Within PBEsol+D3(BJ), BaZrSb2O8 (P-3m1) is found to have a calculated minimum direct energy gap of 2.732 eV.
Within MN12-SX, MgTe (Fm-3m) (at 1 GPa) is found to have a calculated minimum direct energy gap of 3.491 eV. In the lab, MgTe (zincblende, F-43m) at ambient pressure shows a band gap of 3.4 eV (direct, low temperature).
Within LDA, antiperovskite tetracobalt nitride (+0.8% equibiaxial strain in (001)) is found to have an electronic density of states near the Fermi level (within about 0.2 eV) of 1.447 states/eV per atom, a spin polarization around the Fermi energy of -75.15 % and a largest on-site spin moment of 1.852 μB. In the lab, Co4N (Pm-3m) shows an ordered moment of 1.48 μB (film, for Co, 300 K, XMCD).
Within HSE06, orthorhombic RbCd3ZnPAs2 (Pmm2) is found to have an electron effective mass of 0.18 m0.
Within HSE06, CoNi3Cu2 (P2/m) (remark: doubtful) is found to have a formation energy from the elements of -0.05 eV/atom.
FeIn2Si (P63/mmc) was studied in LDA (remark: doubtful: it includes the strain energy of another functional's geometry), where its formation energy from the elements equals 0.09 eV/atom.
SrCuSbF (P4/nmm) was studied in PBEsol, where its formation energy from the elements equals -1.70 eV/atom.
Within EDIP (force field), 27R-silicon carbide (-1.6% equibiaxial strain in (0001)) is found to have a cell volume per atom of 10.1 Å³ per atom. Experimentally, unstrained SiC (27-layer polytype, R3m) has a volume of 10.34 Å³/atom (diffraction).
Within MACE-MPA-0 (machine-learned potential), stannite Cu2HgGeS4 (I-42m) (uniaxial strain ∥ [110]: -2.25%) is found to have a lowest optical phonon frequency at Γ (imaginary shown as negative) of 40.42 1/cm.
PdTe2 (P-3m1) (-2.25% uniaxial strain along [0001]) was studied in HSE06, where its calculated band gap equals 0.00 eV. When unstrained PdTe2 (C6, P-3m1) is measured, the band gap is 0 eV (a metal, no gap).
Within PBEsol, Cs2PtH6 (Fm-3m) (remark: without LO-TO splitting) is found to have an ω_max(Γ) of 2104 1/cm.
Sc2S3 (R-3c) (+1.6% biaxial strain in the (11-20) plane) was studied in PBEsol, where its cell volume per atom equals 20.9 Å³ per atom.